At the PET-OMAD-S (machine-learned potential) level, Al1 Hf1 Ir1 Ru1 (F4̄3m, #216) shows a lowest optical-branch frequency at the BZ center (negative for an imaginary mode) of 172.1 1/cm.

At the HSE06 hybrid DFT level, NbCd3 (Pm-3m) (on the lattice of NbIr3) shows a calculated band-gap energy of 0.00 eV.

According to DFT-LDA, Pt5 W1 (P6̄2m, #189) (under 6 GPa) has a density of states within about 0.2 eV of the Fermi energy of 1.034 states/eV per atom.

According to DFT (PBEsol), Hf1 Si1 W1 (Pnma, #62) has a formation enthalpy of -0.67 eV atom⁻¹.

According to DFT (PBEsol), Al5 In1 N6 (R3, #146) has a Debye temperature (elastic) of 746.0 K.

At the DFT (PBEsol) level, Ag2 Se2 Sr1 (I4/mmm, #139) (remark: doubtful) shows a harmonic mean of the directional hole effective masses of 0.800 m_e.

According to HSE06 hybrid DFT, Bi2 P2 Ti1 Zr3 (P3m1, #156) has a volume of 20.8 Å^3/atom.

At the DFT (PBEsol) level, Cd1 Hg1 Te4 Zn2 (Cm, #8) (under uniaxial strain of -1% in the [100] direction) shows a strain energy of 0.592 meV atom⁻¹ and a uniaxial stress (tension positive) of -0.612 GPa.

According to DFT-LDA, pyrite-type PbO₂ has a lowest optical-branch frequency at the BZ center (negative for an imaginary mode) of 38.86 1/cm.

At the r2SCAN+SOC level, Cd1 Cs2 La2 Te6 Zn1 (Amm2, #38) shows a volume of 40.4 Å^3/atom.

According to r2SCAN+D3(BJ), Se2 Ta1 (P6̄m2, #187) (-1% equibiaxial strain in (0001)) (remark: without LO-TO splitting) has a highest Γ-point phonon frequency of 275 1/cm.

According to rVV10, Br1 H1 Te1 Zr1 (R3m, #160) has an elastic stiffness constant C13 of 11.36 GPa, an elastic stiffness constant C33 of 43.15 GPa, an elastic stiffness constant C44 of 8.71 GPa and a νH of 0.262.

According to optB86b-vdW, Al1 Lu1 (Pm3̄m, #221) (under uniaxial strain of -0.8% in the [001] direction) has a volume of 21.2 Å^3/atom.

According to DFT (PBEsol), corundum-type V2O3 (R-3c) (-3.6% biaxial strain in the (10-10) plane) (remark: doubtful) has a volume of 9.1 Å^3/atom. In experiments on unstrained V2O3 (R-3c), the volume is 9.86 Å³/atom (diffraction).

At the r2SCAN meta-GGA level, BaSrCaF6 (Imm2) (remark: without LO-TO splitting) shows a highest Γ-point phonon frequency of 349 1/cm.

According to HSE06 hybrid DFT, Ga1 O4 Ta1 (Cmmm, #65) (under uniaxial strain of +1% in the [010] direction) has a calculated smallest valence-to-conduction band gap at the same k-point of 3.659 eV, a strain energy of 0.655 meV atom⁻¹ and a uniaxial stress (tension positive) of 2.128 GPa.